First-principles data

tetragonal Cu$_{2}$CoCl$_{4}$ (No. 121); r2SCAN+U; theoretical density: 3.61 g/cm^3; formation energy ΔE$_{cp}$ relative to the most competing phases: 33 meV/atom
monoclinic Fe$_{3}$NiAs$_{4}$ (No. 6); r2SCAN; theoretical density: 7.77 g/cm^3; formation energy ΔE$_{cp}$ relative to the most competing phases: 31 meV/atom; cohesion energy: 3.90 eV atom⁻¹; Fermi-level density of states: 0.23 per eV per atom
monoclinic NaCrBrCl$_{2}$ (No. 9); r2SCAN+rVV10; theoretical density: 3.26 g/cm^3; formation energy ΔE$_{cp}$ relative to the most competing phases: 42 meV/atom; cohesion energy: 3.34 eV atom⁻¹; Fermi-level density of states: 0.19 per eV per atom
trigonal Lu$_{2}$O$_{2}$Te (No. 164); r2SCAN; rigidity modulus: 68 GPa; modulus of elasticity in tension: 169 GPa
tetragonal copper metavanadate (No. 98); r2SCAN; maximum local moment m$_{max}$: 0.66 Bohr magnetons; magnetisation μ$_{0M}$: 0.04 T; E(lowest non-FM order) − E(FM): 0.9 meV per magnetic atom [expt.: CuV2O6 (triclinic, P-1): ordered moment 0.72 μB (for Cu, 0 K, powder neutron diffraction with NMR extrapolation)]
UKOF₅ (I4mm); r2SCAN+rVV10; theoretical density: 3.18 g/cm^3; formation energy ΔE$_{cp}$ relative to the most competing phases: 75 meV/atom; cohesion energy: 5.17 eV atom⁻¹
triclinic Ag$_{2}$ZrGe$_{2}$O$_{7}$ (No. 2); r2SCAN; net magnetization: 0.00 μB per atom
rhombohedral K$_{3}$Cu$_{3}$Sb$_{2}$ (No. 166); r2SCAN+rVV10; theoretical bandgap: 1.38 eV
orthorhombic MnBO$_{3}$ (No. 62); r2SCAN+U; transport spin polarization for the optimal current direction: 0.0 %; maximum altermagnetic spin splitting: 0.00 eV; avg. altermagnetic splitting ΔE$_{avg}$: 0.000 eV; energy gain of the most stable altermagnetic configuration over the lowest non-altermagnetic one: -5.1 meV per magnetic atom
Ni2CrCl6 (Pnnm); r2SCAN+U+rVV10; theoretical density: 3.55 g/cm^3; formation energy ΔE$_{cp}$ relative to the most competing phases: 65 meV/atom
hexagonal Ra$_{3}$CoO$_{5}$ (No. 186); r2SCAN+U; theoretical density: 7.84 g/cm^3; formation energy ΔE$_{cp}$ relative to the most competing phases: 91 meV/atom
colquiriite LiCAF; r2SCAN; volume per atom: 11.6 Å3/atom [expt.: volume 11.63 Å³/atom (diffraction)]
rhombohedral Li$_{3}$LuY$_{2}$As$_{4}$ (No. 166); r2SCAN; B$_{0}$: 70 GPa
Sr2ThF8 (I4/mmm), no spin; r2SCAN+rVV10; theoretical bandgap: 7.63 eV
monoclinic Li$_{2}$FeO$_{3}$ (No. 12), double counting: following, kelvin: 600; PBEsol+DMFT at 600 K, paramagnetic; DMFT band gap in the paramagnetic phase: 0.8 eV; largest long-lived local moment of the paramagnet along a single axis from dynamical mean-field theory: 3.8 Bohr magnetons; largest equal-time local moment along one axis in DMFT: 3.92 Bohr magnetons
tetragonal BaZnSi$_{2}$O$_{6}$ (No. 87); PBE; volume per atom: 14.1 Å3/atom
tetragonal Co$_{2}$(PO$_{4}$)F (No. 141), element: Co; r2SCAN+U+V (U and V by linear response); maximum local magnetic moment (r2SCAN+U+V): 2.67 Bohr magnetons
monoclinic Cs$_{2}$MnBr$_{4}$F$_{2}$ (No. 12); r2SCAN+U; E$_{form}$: -1.85 eV atom⁻¹
cubic Co$_{3}$CdN (No. 221); PBE; volume per atom: 11.3 Å3/atom [expt.: volume 11.34 Å³/atom (diffraction)]
Ca2Pd6Cd11 (R-3m); r2SCAN; theoretical density: 8.44 g/cm^3; cohesion energy: 2.52 eV atom⁻¹; Fermi-level density of states: 0.54 per eV per atom
monoclinic Cd(OH)Cl·H$_{2}$O (No. 8); r2SCAN+rVV10; theoretical density: 3.64 g/cm^3; cohesion energy: 3.37 eV atom⁻¹
LiFePdF6 (P-421m); r2SCAN+U; theoretical min. direct gap: 1.04 eV
monoclinic Sr(OH)$_{2}$·H$_{2}$O (No. 6), compare: structure; PBEsol against the same structure; ΔE (PBEsol) with respect to the trial's reported lower-lying structure: 26 meV/atom
tetragonal Li$_{2}$GeVO$_{5}$ (No. 129); r2SCAN+rVV10; net magnetization: 0.00 μB per atom